We ran r2SCAN on AuIn2 [P4/mmm] (on the lattice of PdIn2) and found that its resistivity at 300 K is 11.6 μΩ cm. When unstrained AuIn2 (Fm-3m) is measured, the resistivity is 6.3 μΩ cm (273 K).

We ran PBEsol on trigonal WHfVC₃ [P-3m1] and found that its bulk modulus is 315 GPa.

We ran PBEsol on triclinic Al₄GaP₄N [P1] and found that its formation energy is -0.61 eV/atom.

We ran SCAN on orthorhombic Al₂GaN₃ [Cmc2₁] (constrained to the InAl₂N₃ lattice) and found that its calculated band gap is 3.17 eV. When Al2GaN3 (alloy, P63mc) is measured, the band gap is 4.87 eV (film, optical transmittance and reflectance).

When tetragonal ZnIr₂V [P4/mmm] (at p = 2 GPa) is calculated with PET-MAD-S 1.6 (machine-learned potential) (remark: without LO-TO splitting), the highest zone-center phonon is 305 cm-1.

We ran r2SCAN+SOC on L21 InAu₂Lu and found that its volume is 20.0 Å³/atom. Experiment gives it a volume of 19.84 Å³/atom (diffraction).

When monoclinic Be₂RbF₅ [C2] (under +4.5% shear between [010] and [100]) is calculated with r2SCAN (remark: without LO-TO splitting), the highest zone-center phonon is 970 cm-1.

We ran HSE06 on ZrTiNi2Ge4 [P4mm] and found that its elastic constant C33 is 177.4 GPa, its elastic constant C44 is 89.38 GPa, its Poisson's ratio (Hill average) is 0.288, its longitudinal speed of sound in a polycrystal is 5.384 km/s, its transverse speed of sound in a polycrystal is 2.937 km/s and its elastic Debye temperature is 393.6 K.

We ran HISS on Au3NbSe2STe [Cm] and found that its bulk modulus is 33 GPa.

We ran HSE06 on cubic PdRuHf₂ [Fm-3m] and found that its calculated band gap is 0.00 eV.

When Na2S5 [C2/m] is calculated with r2SCAN, the mean distance from the S site to its first shell of neighbours is 2.723 Å.

When cubic Zn₂Ge [Fm-3m] is calculated with LDA, the density of states within about 0.2 eV of the Fermi level is 0.206 states/eV per atom, the mean Fermi velocity is 10.59 10⁵ m/s, the shear modulus (Hill average) is 14.41 GPa, the Young's modulus (Hill average) is 40.77 GPa, the elastic constant C11 is 91.37 GPa and the elastic constant C12 is 73.82 GPa.

When monoclinic Ag₂RbCs₃P₂ [Pm] is calculated with HSE06, the lowest optical phonon at the zone centre (negative if imaginary) is 37.99 cm⁻¹.

We ran HSE06+BSE on rhombohedral InK₂CsCl₆ [R3] and found that its binding energy of the lowest direct exciton is 1.991 eV, its energy of the lowest bright exciton is 3.818 eV and its refractive index at 589 nm with excitons is 1.734.

When trigonal Sn₂GeSi₉ [P3m1] (+1.2% [0001] uniaxial strain) is calculated with SevenNet-l3i5 (machine-learned potential), the lowest optical phonon at the zone centre (negative if imaginary) is 37.51 cm⁻¹.

When monoclinic HfSe₂IBr [C2] is calculated with LDA, the hole mass (harmonic mean over directions) is 1.566 m_e.

When rhombohedral VTi₂ZrN₄ [R3m] is calculated with PET-OMAD-S (machine-learned potential), the elastic constant C44 is 185.7 GPa, the Poisson's ratio (Hill average) is 0.273, the longitudinal speed of sound in a polycrystal is 8.549 km/s, the transverse speed of sound in a polycrystal is 4.780 km/s and the elastic Debye temperature is 743.6 K.

When MgBeZn2Te4 [P3m1] is calculated with HSE06, the calculated smallest direct gap is 2.613 eV.

We ran MACE-MPA-0 (machine-learned potential) on monoclinic PbCO₂Cl [C2/m] (under biaxial strain of +2% in the (010) plane) and found that its volume is 18.4 Å³/atom.

When tetragonal Bi₂Mg₂LiK [P4mm] is calculated with LDA (remark: doubtful), the hole mass (harmonic mean over directions) is 0.341 m_e.

When monoclinic Si₆CSn₂Ge₃ [C2] (under biaxial strain of -0.8% in the (001) plane) is calculated with SevenNet-0 (machine-learned potential) (remark: without LO-TO splitting), the highest zone-center phonon is 577 cm-1.

We ran PBEsol on Cs2NaIrCl6 [Fm-3m] (-0.8% uniaxial strain along [110]) and found that its volume is 26.5 Å³/atom.

When tetragonal Sn₂AlIn [P4/mmm] is calculated with optB88-vdW, the density of states within about 0.2 eV of the Fermi level is 0.461 states/eV per atom and the mean Fermi velocity is 10.81 10⁵ m/s.

When rhombohedral Al₃B₂P₃Sb₂ [R3m] is calculated with PBEsol, the density of states within about 0.2 eV of the Fermi level is 0.156 states/eV per atom.

We ran PBEsol on orthorhombic Pt₂BaP₄ [Immm] and found that its density of states within about 0.2 eV of the Fermi level is 0.226 states/eV per atom, its shear modulus (Hill average) is 43.48 GPa, its Young's modulus (Hill average) is 116.0 GPa, its Poisson's ratio (Hill average) is 0.334, its longitudinal speed of sound in a polycrystal is 4.696 km/s and its transverse speed of sound in a polycrystal is 2.343 km/s.

When orthorhombic IrTi [Cmmm] is calculated with HISS, the density of states within about 0.2 eV of the Fermi level is 0.228 states/eV per atom and the mean Fermi velocity is 3.983 10⁵ m/s.

We ran HLE16 on tetragonal CaLiN [P4₂/mmc] and found that its calculated smallest direct gap is 2.535 eV.

When MoSi2-type PdZr₂ [I4/mmm] is calculated with vdW-DF-cx, the density of states within about 0.2 eV of the Fermi level is 0.698 states/eV per atom and the mean Fermi velocity is 4.109 10⁵ m/s.

When tetragonal LiHf [P4/nmm] is calculated with r2SCAN, the density is 7.249 g/cm³, the mean distance to the nearest neighbour is 2.968 Å, the lattice constant a is 3.115 Å, the lattice constant c is 8.756 Å and the mean distance from the Li site to its 12 nearest neighbours is 3.102 Å.

When tetragonal Ga₅AlCo₄Pt₂ [I4/mmm] is calculated with PBEsol+DMFT, the calculated band gap is 0.00 eV.

When MgSe [P42/mnm] (+0.8% biaxial strain in the (100) plane) is calculated with r2SCAN+D3(BJ), the lowest optical phonon at the zone centre (negative if imaginary) is 27.58 cm⁻¹, the mean electronic relative permittivity is 4.128 and the long-wavelength refractive index (mean over directions) is 2.032. As measured, unstrained MgSe (phase not stated) has a refractive index of 2.44 (at 589 nm). As measured, unstrained MgSe (rock salt, Fm-3m) has an electronic permittivity of 5.9.

We ran r2SCAN on tetragonal InIr₂Hf [I4/mmm] and found that its formation energy is -0.76 eV/atom.